crystal	space group	case	functional	remark	result	measured
Si2GeO6	C222	at 10 GPa	rigid-ion Morse (force field)	-	V/N 14 A^3/atom	-
Sr2MoTiO6	P4/mmm	-	PBE	-	density of electronic states g(E) within roughly 0.2 eV on either side of the Fermi level 0.239 states/eV per atom	-
Be2YN2Cl	P-6m2	-	GLLB-SC	-	me* 1.15 m_0	-
CaSnGe2	P4/mmm	-	PBEsol	-	formation energy from the elements -0.3 eV atom⁻¹	-
Cu2CoSiS4	I-42m	at 5 GPa	PBEsol	-	ΔV/V0 -4.650 %	-
zirconium nitride	P6_3/mmc	biaxial ε∥ = -1.5%, (0001) plane	PBEsol	-	V/N 12 A^3/atom	unstrained ZrN (Fm-3m): volume 11.99 Å³/atom (diffraction)
thorium titanate	C2/m	uniaxial strain ε = +3% along [001]	SevenNet-l3i5 (machine-learned potential)	without LO-TO splitting	highest optical phonon frequency at Γ 708 1/cm	unstrained ThTi2O6 (brannerite (monoclinic), C2/m): highest zone-centre phonon 765 cm⁻¹ (ceramic, Raman spectroscopy)
Hg2STe	P3m1	-	PBE	-	ρ 7.289 g/cm^3; nearest-neighbor distance averaged over all atoms 2.670 angstrom; lattice constant a 4.476 angstrom; c 7.363 angstrom; ⟨dNN⟩ (Hg site, 4-fold coordination) 2.753 angstrom	-
WRuP2Cl2	P-6m2	-	rev-vdW-DF2	-	V/N 18 A^3/atom	-
cubic perovskite calcium stannate	-	-	LDA	-	V/N 13 A^3/atom	volume 10.97 Å³/atom (diffraction)
B2 NiTi	-	-	RPBE	-	density of electronic states g(E) within roughly 0.2 eV on either side of the Fermi level 1.494 states/eV per atom; average Fermi velocity 3.185 10⁵ m/s; total energy with respect to the P21/m structure 39.46 meV atom⁻¹	-
ZrNbPt2	Amm2	-	r2SCAN	-	ρ 13.56 g/cm^3; nearest-neighbor distance averaged over all atoms 2.737 angstrom; lattice constant a 4.666 angstrom; b 2.893 angstrom; c 10.42 angstrom; ⟨dNN⟩ (Pt site, 9-fold coordination) 2.833 angstrom	-